Calculated properties

Crystal, Symmetry, Case, measured, Method, Remark, Result
Ba2IrBiN, P4/mmm, "Ru substituting for Ir, 1 in 6", -, r2SCAN+SOC, -, DOS within ~0.4 eV of E_F 0.418 states/eV per atom
InGaNSb, Pmn21, -, -, GGA-PBEsol, -, bulk modulus K 76 GPa
Hg2InSe, C2/m, "(1 1 0) surface plane, film thickness 3.9 Å", -, GGA-PBEsol, -, specific surface energy 0.2 J/m^2
Cs2RuF2I2Br2, Fmmm, -, -, optB88-vdW, doubtful: it includes the strain energy of another functional's geometry, Cs2RuF2Br4–Cs2RuF2I4 mixing energy (I4/mmm endmembers as reference) -5.579 meV/atom
VW3Cr4, P4/mmm, -, -, SevenNet-l3i5 (machine-learned potential), -, C44 90.73 GPa; ν_H 0.379; aggregate compressional wave velocity V_P 5.576 km/s; polycrystalline transverse sound velocity 2.461 km/s; Debye temperature Θ_D from the average sound velocity 349.9 K
TiWB2, Amm2, "(1 1 0) surface plane, film thickness 4.4 Å", -, r2SCAN meta-GGA, -, DOS within ~0.2 eV of E_F 0.611 states/eV per atom
In2Ga5As5Sb2, Cm, "neutral In monovacancy (next to 3 As and 1 Sb), 42-atom supercell, referenced to the pure elements", -, GGA-PBEsol, -, ΔE_f 2.5 eV
zinc metavanadate (ZnV2O6), Amm2, "(1 1 0) surface plane, film thickness 5.6 Å", "bulk ZnV2O6 (C2/m): band gap = 2.09 eV (powder, diffuse reflectance)", r2SCAN meta-GGA, -, computed electronic band gap 2.2 eV
1T-HfTe2, P-3m1, "Nb substituting for Hf, 1 in 9", -, r2SCAN+rVV10, -, DOS within ~0.4 eV of E_F 0.300 states/eV per atom
bismuth sesquioxide (Bi2O3), Pbcn, "(0 1 0) surface plane, film thickness 7.8 Å", -, HSE06 hybrid DFT, -, mean nearest-neighbour distance 2.099 Å; distance between the top and bottom atomic planes of the slab 7.608 Å; min. internuclear distance 2.046 Å
Au6In2Sn, C2/m, "(100) surface, 6.5 Å film", -, HSE06 hybrid DFT, doubtful: it includes the strain energy of another functional's geometry, specific surface energy 0.8 J/m^2
Cs2AgNbS4, Fddd, -, volume = 32.21 Å³/atom (diffraction), HSE06 hybrid DFT, -, V/N 34 A^3/atom
chromium thiochloride (CrSCl), P3m1, "nanosheet, 3L", -, evGW0@r2SCAN, -, computed electronic band gap 2.5 eV
δ-Pd2Al3, P-3m1, "W substituting for Pd, 1 in 18", -, r2SCAN meta-GGA, -, energy of substitution 3.7 eV
zinc-blende cadmium(II) selenide, F-43m, "Sn incorporated on the Se sublattice, 1-in-16 replacement", "undoped CdSe (zincblende, F-43m): band gap = 1.7 eV (300 K)", HSE06 hybrid DFT, doubtful, computed widest gap in the density of states around E_F 0.516 eV
Ba6IrPt2, R-3, "Y incorporated on the Ba sublattice, 1-in-24 replacement", -, r2SCAN meta-GGA, -, energy of substitution -0.2 eV
Hf4NiGe4, C2/m, "(1 1 0) surface plane, film thickness 6.9 Å", -, r2SCAN meta-GGA, -, specific surface energy 2.1 J/m^2
Hf2TiN, Immm, -, -, vdW-DF-cx, -, computed electronic band gap 0.0 eV
AgAuPdSn, P3m1, "(11-20) surface plane, film thickness 9.2 Å", -, SevenNet-0 (machine-learned potential), -, specific surface energy 0.5 J/m^2
Nb2Fe, I4/mcm, -, -, HSE06 hybrid DFT, -, DOS within ~0.2 eV of E_F 0.589 states/eV per atom
YB2C2, I4/mcm, "(101) surface, 12.7 Å film", -, r2SCAN meta-GGA, -, mean nearest-neighbour distance 1.715 Å; distance between the top and bottom atomic planes of the slab 11.36 Å; min. internuclear distance 1.405 Å
CaLa4Te5, I4/m, "I incorporated on the Te sublattice (next to 1 Ca and 5 La), 1-in-15 replacement", -, MS-PBEl, doubtful: it includes the strain energy of another functional's geometry, energy of substitution 1.3 eV
Y3PtAuAgIn3, P3, "neutral In interstitial, 27-atom supercell, referenced to the pure elements", -, PET-OMAD-S (machine-learned potential), -, ΔE_f 2.4 eV
MnBiVO5, P1, "Ti incorporated on the vanadium sublattice, 1-in-4 replacement", -, r2SCAN meta-GGA, -, net spin magnetic moment per cell 1 μB; largest local magnetic moment (spin contribution) 4.244 μB
LiIrBi2O6, R3, "Si incorporated on the Bi sublattice (site 2 of 2), 1-in-6 replacement", -, r2SCAN+SOC, -, DOS within ~0.4 eV of E_F 0.348 states/eV per atom
lutetium scandium oxide (LuScO3), P63/mmc, "(11-20) surface plane, film thickness 7.0 Å", -, r2SCAN meta-GGA, -, specific surface energy 1.5 J/m^2
WMo3Se6Te2, Pmm2, "Sb incorporated on the Te sublattice, 1-in-4 replacement", -, r2SCAN+D3(BJ), -, a-axis length 3.337 Å; b 13.45 Å; c lattice constant 5.806 Å; avg. dopant–NN distance (3 neighbors) 2.770 Å; ΔV/V (per-atom volumes) -0.211 %
KBa2BiO5, Immm, "(1 0 0) surface plane, film thickness 8.6 Å", -, HISS+SOC, doubtful: it includes the strain energy of another functional's geometry, specific surface energy 0.5 J/m^2
HgGa2Se2, -, "(010)-oriented film, film thickness ca. 9 Å, Miller–Bravais indices {11-20} in the hexagonal parent, Te substitution at the outermost Se positions", -, DFT-LDA, -, E_vac − E_VBM 4.9 eV
Co2PdAl3, P4/mmm, "(1 1 0) surface plane, film thickness 4.0 Å", -, GGA-PBEsol, -, net magnetization 0.3 μ_B/atom
vanadium(III) oxyfluoride (VOF), P41212, "(1 0 0) surface plane, film thickness 9.2 Å", -, r2SCAN meta-GGA, -, specific surface energy 1.1 J/m^2
BaMg2FeH8, P-3m1, -, -, DFT-LDA, -, ΔE_f -0.6 eV/atom